DFT results

Task: estimate the GGA-PBEsol result for TiMoN2 in P-6 (-0.5% uniaxial strain along [1-100]).
Answer: volume per atom 10.2 Å³ per atom

Measurements on Sc3BIn (Pm-3m) find a volume of 18.96 Å³/atom (diffraction).
Q: What does MACE-MPA-0 (machine-learned potential) give for antiperovskite Sc₃BIn in Pm3̄m?
A: The volume per atom is 20.1 Å³ per atom.

In the lab, Al2CaGe2 (P-3m1) shows a volume of 21.68 Å³/atom (293 K, diffraction).
Task: estimate the PET-OMAD-S (machine-learned potential) result for Al₂CaGe₂ in P3̄m1.
Answer: volume per atom 21.1 Å³ per atom

Q: What does DFT-LDA give for cubic perovskite HfSrS₃?
A: The volume per atom is 23.0 Å³ per atom.

Task: estimate the GGA-PBE result for GaB5N5P in P3m1 (+2.4% biaxial strain in the (0001) plane).
Answer: volume per atom 8.1 Å³ per atom

Task: estimate the DFT-LDA result for TiZrCl₈ in P2 (+1.5% isotropic strain within the (001) plane).
Answer: volume per atom 24.1 Å³ per atom

Q: What does MACE-MPA-0 (machine-learned potential) give for Ni₃Pt₃Fe₂ in Cmmm (under 5 GPa pressure)?
A: The volume per atom is 12.9 Å³ per atom.

Q: What does GGA-PBE give for GaCuSi in P4/nmm?
A: The volume per atom is 16.3 Å³ per atom.

In the lab, PdTe2 (P-3m1) shows a volume of 23.90 Å³/atom (113 K, diffraction).
Task: estimate the GGA-PBE result for 1T-PdTe₂.
Answer: volume per atom 26.1 Å³ per atom

Q: What does PET-MAD-S 1.6 (machine-learned potential) give for CsBa in C2/m (+0.5% uniaxial strain along [010])?
A: The volume per atom is 85.8 Å³ per atom.

Q: What does PET-OMat-S (machine-learned potential) give for stannite ZnCu₂GeTe₄ (under 4 GPa pressure)?
A: The volume per atom is 26.1 Å³ per atom.

Measurements on Sn (Fd-3m) find a volume of 34.19 Å³/atom (diffraction).
Task: estimate the GGA-PBEsol result for alpha-Sn in Fd3̄m.
Answer: volume per atom 35.0 Å³ per atom

Task: estimate the MACE-MPA-0 (machine-learned potential) result for Mg₃Sr in P6₃/mmc (+1.5% isotropic strain within the (0001) plane).
Answer: volume per atom 30.6 Å³ per atom

Q: What does GGA-PBEsol give for CoAlNi in P3m1?
A: The volume per atom is 11.4 Å³ per atom.

Task: estimate the GGA-PBEsol result for PdMnTe₂ in P3̄m1 (ε_[0001] = -1.5%, uniaxial).
Answer: volume per atom 20.9 Å³ per atom

Task: estimate the GFN1-xTB (tight binding) result for GaIn₂BN₄ in P3m1.
Answer: volume per atom 13.0 Å³ per atom

Task: estimate the rSCAN result for BaCaS₂ in R3̄m.
Answer: volume per atom 28.0 Å³ per atom

Task: estimate the PBE+D3(BJ) result for Hf₂W₂Se₇Te in P3m1.
Answer: volume per atom 22.4 Å³ per atom

Task: estimate the rSCAN result for Zr₂Hf₃N₅ in R3̄m (ε_[010] = +3%, uniaxial).
Answer: volume per atom 11.8 Å³ per atom

Task: estimate the PET-OMAD-S (machine-learned potential) result for Cu₃Se₂Te in P3m1 (+1% isotropic strain within the (0001) plane).
Answer: volume per atom 20.6 Å³ per atom

Q: What does GGA-PBE give for GaIn₂Sb₃ in P3m1?
A: The volume per atom is 34.4 Å³ per atom.

Task: estimate the GGA-PBEsol result for ZnGa2S4 in Fd-3m.
Answer: volume per atom 18.3 Å³ per atom

Q: What does GGA-PBEsol give for Au2PdIn3Sn6 in Cm (-1.5% biaxial strain in the (100) plane)?
A: The volume per atom is 24.6 Å³ per atom.

Task: estimate the GGA-PBE result for Co3Pt3Ni2 in R3m.
Answer: volume per atom 13.1 Å³ per atom

Q: What does PET-MAD-S 1.6 (machine-learned potential) give for Si₇C in P4̄3m?
A: The volume per atom is 17.2 Å³ per atom.

Task: estimate the GGA-PBEsol result for Zn2SeS in P3m1 (-2% uniaxial strain along [11-20]).
Answer: volume per atom 20.6 Å³ per atom

Task: estimate the GGA-PBE result for Ca₂BaSb₂ in P3̄m1.
Answer: volume per atom 39.9 Å³ per atom

Q: What does LAK give for NbY in Pm3̄m?
A: The volume per atom is 25.2 Å³ per atom.

Q: What does rev-vdW-DF2 give for In5GaN6 in P31m?
A: The volume per atom is 15.0 Å³ per atom.

Task: estimate the GGA-PBE result for MoHf₂CN₂ in P3m1 (-0.5% isotropic strain within the (0001) plane).
Answer: volume per atom 11.4 Å³ per atom

In the lab, unstrained Si (Fd-3m) shows a volume of 20.02 Å³/atom (298 K, diffraction).
Q: What does GGA-PBEsol give for hexagonal diamond Si (ε_[11̄00] = -1%, uniaxial)?
A: The volume per atom is 19.9 Å³ per atom.

Experiment gives MnTe (P63/mmc) a volume of 25.20 Å³/atom (diffraction).
Task: estimate the GGA-PBE result for α-MnTe.
Answer: volume per atom 23.5 Å³ per atom